Within r²SCAN, TiW3N4 (Pm-3m) is found to have a mean atomic volume of 10.0 Å^3/atom.
Ca5Al2As6 (Pbam) was studied in r²SCAN+rVV10, where its mean atomic volume equals 23.6 Å^3/atom.
CaMn2O4 (Pbcn) was studied in r²SCAN+U, where its mean atomic volume equals 12.3 Å^3/atom. In experiments on CaMn2O4 (Pbcm), the volume is 10.84 Å³/atom (280 K, diffraction).
LiSc2O3 (Immm) was studied in r²SCAN, where its mean atomic volume equals 10.3 Å^3/atom.
KSr2TaO5 (Immm) was studied in r²SCAN, where its mean atomic volume equals 15.8 Å^3/atom.
Sr3NiIrO6 (R-3c) was studied in r²SCAN, where its mean atomic volume equals 13.4 Å^3/atom.
Y3MoO6 (R-3) was studied in r²SCAN+U, where its mean atomic volume equals 14.2 Å^3/atom.
Within r²SCAN, Sc3ReB7 (Cmcm) is found to have a mean atomic volume of 10.3 Å^3/atom.
Cu2ZnGeTeS3 (P1) was studied in r²SCAN, where its mean atomic volume equals 20.5 Å^3/atom.
Cu2CdSiTe2Se2 (Fmm2) was studied in r²SCAN+rVV10, where its mean atomic volume equals 24.8 Å^3/atom.
Within GGA-PBEsol, TbCuAs2 (P4/nmm) is found to have a mean atomic volume of 18.1 Å^3/atom. In the lab, it shows a volume of 18.83 Å³/atom (293 K, diffraction).
Ti6N5 (C2/m) was studied in GGA-PBEsol, where its mean atomic volume equals 10.1 Å^3/atom.
Within r²SCAN, ZrSnO3 (R3m) is found to have a mean atomic volume of 14.7 Å^3/atom.
Within r²SCAN, LuZnGaO4 (P2/m) is found to have a mean atomic volume of 11.9 Å^3/atom.
CuAuSiO3 (Cm) (no spin) was studied in r²SCAN, where its mean atomic volume equals 13.7 Å^3/atom.
VFeAs2 (Pmc2_1) was studied in r²SCAN, where its mean atomic volume equals 15.5 Å^3/atom.
Within r²SCAN+rVV10, SiTe2 (Ibam) is found to have a mean atomic volume of 34.6 Å^3/atom.
Within GGA-PBEsol, Li2AuSn (F-43m) is found to have a mean atomic volume of 16.7 Å^3/atom. When it is measured, the volume is 16.68 Å³/atom (diffraction).
Ba2Al6O11 (Pnnm) was studied in PBE0, where its mean atomic volume equals 12.5 Å^3/atom.
Mg3SeS2 (Cc) was studied in r²SCAN+rVV10, where its mean atomic volume equals 23.5 Å^3/atom.
Sc4HfN4 (I4/m) was studied in r²SCAN, where its mean atomic volume equals 12.8 Å^3/atom.
Sc2CoAgSn2 (P3m1) was studied in r²SCAN+rVV10, where its mean atomic volume equals 19.8 Å^3/atom.
La3N2Se (P-3m1) was studied in r²SCAN, where its mean atomic volume equals 21.5 Å^3/atom.
Pr3Pd4Ge4 (Immm) was studied in r²SCAN, where its mean atomic volume equals 20.9 Å^3/atom.